a photodiode's simulation (drift-diffusion, with HSE06's gap and carriers and r2SCAN+rVV10's spectrum) predicts that Zn2Si2AsP3 [#5] has a bandwidth-efficiency product of 0.00 GHz.
HSE06 hybrid DFT gives Ag2CuPO4 [#1] an energy of formation of -1.19 eV/atom.
Boltzmann equation in r2SCAN gives Sr2Ga2O5 [Pbca] a share of the lattice thermal conductivity that is tunnelling between modes at 300 K by the Boltzmann equation in r2SCAN of 24.66 % and a mean width of the phonons, as a share of their frequency, at 300 K by the Boltzmann equation in r2SCAN of 3.20 %.
r2SCANh predicts that Ca4AsCl5 [#65] has a volume of 27.7 Å³/atom.
In experiments on GeS0.25Se0.75 (alloy, Pnma), the band gap is 1.27 eV (nanostructure, diffuse reflectance). HSE06 hybrid DFT gives Ge4Se3S [#31] a calculated band gap of 1.07 eV.
r2SCAN meta-GGA predicts that Ca6ZrO8 [Fm-3m] has a shear modulus of 73 GPa and a Young's modulus of 179 GPa.
r2SCAN meta-GGA predicts that Mg2NiZn3 [#166] has a volume of 14.9 Å³/atom.
r2SCAN+rVV10 gives Ga2TeSe2 [#109] a calculated band gap of 2.00 eV.
As measured, Sm2Sn2O7 (Fd-3m) has a bulk modulus of 194 GPa (polycrystal, ultrasonic resonance). r2SCAN meta-GGA gives Sm2Sn2O7 [Fd-3m] a bulk modulus of 184 GPa.
Boltzmann equation in r2SCAN+U gives MnTaO4 [#2] (remark: without scattering by spins) a ratio of the best direction's lattice thermal conductivity to the worst's at 300 K by the Boltzmann equation in r2SCAN+U of 2.00, a lattice thermal conductivity in its worst direction at 300 K by the Boltzmann equation in r2SCAN+U of 5.53 W/(m K), a mean lattice thermal conductivity at 300 K by the Boltzmann equation in r2SCAN+U of 8.51 W/(m K) and a mean lattice thermal conductivity in r2SCAN+U at 300 K in grains of 20 nm of 3.54 W/(m K).
r2SCAN meta-GGA predicts that the (113) Sr3Rh8B6 surface [#69] has a surface energy of 1.57 J/m2.
DFT (PBEsol) gives Ca3CdO4 [#59] (temperature: 300) a lattice thermal conductivity in its best direction at 300 K by the Boltzmann equation in PBEsol of 21.65 W/(m K), a mean lattice thermal conductivity with one isotope of each element at 300 K by the Boltzmann equation in PBEsol of 13.00 W/(m K), a share of the heat-carrying phonons' scattering that is by four-phonon collisions at 300 K by the Boltzmann equation in PBEsol of 7.4 %, a free path beyond which half of the heat is carried at 300 K by the Boltzmann equation in PBEsol of 116.3 nm, a lattice thermal conductivity along a at 300 K by the Boltzmann equation in PBEsol of 21.65 W/(m K) and a lattice thermal conductivity along b at 300 K by the Boltzmann equation in PBEsol of 9.01 W/(m K).
r2SCAN+rVV10 gives La3SnSi [#65] a largest atomic moment of 0.12 μB, a magnetisation of 0.00 T, a size of the spin polarisation at Fermi level of 0.00 % and a lead of parallel spins over the best other order of -40 meV per magnetic atom.
r2SCAN meta-GGA predicts that MgGa2SnN4 [#121] has a lattice thermal conductivity in its best direction at 300 K by the Boltzmann equation in r2SCAN of 69.81 W/(m K).
phonons alone in PBEsol, at 300 K, with spin-orbit coupling gives Laves phase KBi2 a phonon-limited resistivity at 300 K, with spin-orbit coupling of 42.17 μΩ cm and a mean free path of electrons at 300 K, with spin-orbit coupling of 5.3 nm.
r2SCAN, from the optical spectrum predicts that Zr2TiC3 [P-3m1] has a plasma energy of the free electrons of 3.46 eV.